Ba2NH [R3m] by r2SCAN -> calculated band gap 1.70 eV
MgPb2ZnSe4 [P-42m], on the lattice of MgCd2ZnSe4 by r2SCAN -> mean distance to the nearest neighbour 2.479 Å, mean distance from the Pb site to its 4 nearest neighbours 2.795 Å
TlRbTe [R3m] by PET-OMAD-S (machine-learned potential) -> bulk modulus 16 GPa
CoZnSi [P21/m] by HSE06 (remark: without LO-TO splitting) -> highest zone-center phonon 453 cm-1
γ-GaSe [R3m], +1.6% uniaxial strain along [11-20] by LDA -> calculated smallest direct gap 0.613 eV [experimental value: unstrained GaSe (R3m): band gap = 2.0 eV]
Al$_2$Sr [I4$_1$/amd] by PBEsol -> volume 26.7 Å³/atom
Bi$_3$Sr$_6$I$_2$Br [C2/m] by LDA -> calculated band gap 0.69 eV
LaRa$_2$PO$_6$ [Fm-3m] by r2SCAN -> static dielectric constant 22.5
ordered Cd$_{0.125}$Zn$_{0.875}$Se$_{0.25}$Te$_{0.75}$ [Pmm2], +1.6% biaxial strain in the (010) plane, other dimensions held by r2SCAN -> static dielectric constant 11.1
WHfAg$_2$O$_6$ [R-3] by PBEsol -> bulk modulus 187 GPa
ScK$_2$SbTe$_3$S [Pm], -2.4% uniaxial strain along [001] by r2SCAN (remark: without LO-TO splitting) -> highest zone-center phonon 245 cm-1
MgSe [P4$_2$/mnm], +2.25% shear strain between [001] and [110] by DD-r²SCANH -> calculated smallest direct gap 4.481 eV [experimental value: unstrained MgSe (zincblende, F-43m): band gap = 4.0 eV]
ordered Ga$_{0.5}$Al$_{0.5}$P$_{0.5}$Sb$_{0.5}$ [Pmm2] by PBEsol -> calculated smallest direct gap 0.317 eV
Li3TeH [Pm-3m] by HSE06 -> calculated band gap 3.65 eV
ordered Al$_{0.25}$Ga$_{0.75}$SeF [P3m1], on the lattice of AlGa3S4F4 by HSE06+D3(BJ) -> calculated smallest direct gap 4.136 eV
Al$_2$Mo$_5$TiC$_4$ [P3m1], on the lattice of TiNb5Al2C4 by r²SCAN+rVV10 -> calculated band gap 0.00 eV